Simulation summary

Task: estimate the SevenNet-l3i5 (machine-learned potential) result for SnGeSiN4 (space group P21/m, monoclinic).
Answer: volume 13 Å³ per atom

Q: What does PBEsol give for W substituting for Mo (site 2 of 2) in Mo3Ir (space group P42/mmc) (under -1.2% of biaxial strain in the (001) plane, 1 in 24)?
A: The density of states within about 0.4 eV of the Fermi level is 1.041 states/eV per atom.

Task: estimate the PBE+U result for the (100) surface of ZrTiO4 (space group Pmn21) (3.9 Å film) (remark: doubtful: it includes the strain energy of another functional's geometry).
Answer: surface energy 0.5 J/m²

Task: estimate the PBEsol result for Sc4Al3Ru (space group Im-3m, cubic).
Answer: transverse speed of sound in a polycrystal 3.760 km/s and elastic Debye temperature 474.5 K

Task: estimate the PW91 result for the (110) facet of Nb3W (space group Fm-3m, cubic) (6.9 Å thick film).
Answer: density of states within about 0.2 eV of the Fermi level 1.139 states/eV per atom

Task: estimate the HSE06 result for the (311) surface of SrB6 (space group Pm-3m) (3.8 Å film).
Answer: calculated smallest direct gap 0.656 eV
In experiments on bulk SrB6 (cubic hexaboride, Pm-3m), the band gap is 1.15 eV (single crystal, ARPES).

Task: estimate the MACE-MPA-0+D3(BJ) (machine-learned potential) result for the (110) facet of ordered Sn0.5Si0.5O2 (space group C2221, orthorhombic) (10.2 Å thick film).
Answer: surface energy 0.5 J/m²

Task: estimate the AM05 result for a neutral O vacancy (Vac_{O}) in rutile vanadium(IV) oxide (space group P42/mnm, tetragonal) (24-atom host supercell, O-rich regime) (remark: doubtful: it includes the strain energy of another functional's geometry).
Answer: formation energy 3.9 eV

Q: What does PBEsol give for the (11-20) facet of TiNiSi4 (space group R-3m, rhombohedral) (3.6 Å thick film)?
A: The density of states within about 0.2 eV of the Fermi level is 0.493 states/eV per atom.

Task: estimate the PBE result for the (11-20) facet of Ni2Al5 (space group R-3m, rhombohedral) (7.1 Å thick film).
Answer: surface energy 1.3 J/m²

Task: estimate the vdW-DF2 result for the (10-10) facet of TiFeS2 (space group P-3m1, trigonal) (11.6 Å thick film) (remark: doubtful: it includes the strain energy of another functional's geometry).
Answer: surface energy 0.6 J/m²

Q: What does r2SCAN+rVV10 give for ordered InP0.5As0.5 (space group P3m1, trigonal)?
A: The volume is 27 Å³ per atom.

Q: What does r²SCAN give for a neutral N vacancy (V_{N}) (site 1 of 6) in Sc8InGaAl2N12 (space group P-1, triclinic) (24-atom supercell, elemental reference states)?
A: The formation energy is 3.0 eV.

Task: estimate the PBEsol result for a neutral Al vacancy (V_{Al}) (site 2 of 2) in GaAl2As3 (space group P3m1, trigonal) (24-atom supercell, elemental reference states) (remark: doubtful).
Answer: formation energy 3.6 eV

Task: estimate the r2SCAN+D3(BJ)-ATM result for a neutral Ga-on-Sb antisite (next to 2 Ga and 2 In) in In5Ga2AlSb8 (space group Amm2) (32-atom cell, from the pure elements) (remark: doubtful: it includes the strain energy of another functional's geometry).
Answer: formation energy 1.5 eV

Task: estimate the PBE+D3(BJ) result for a freestanding sheet of 1T-tantalum disulphide (number of layers: 4).
Answer: work function 5.1 eV
As measured, TaS2 (P-3m1) has a work function of 5.2 eV.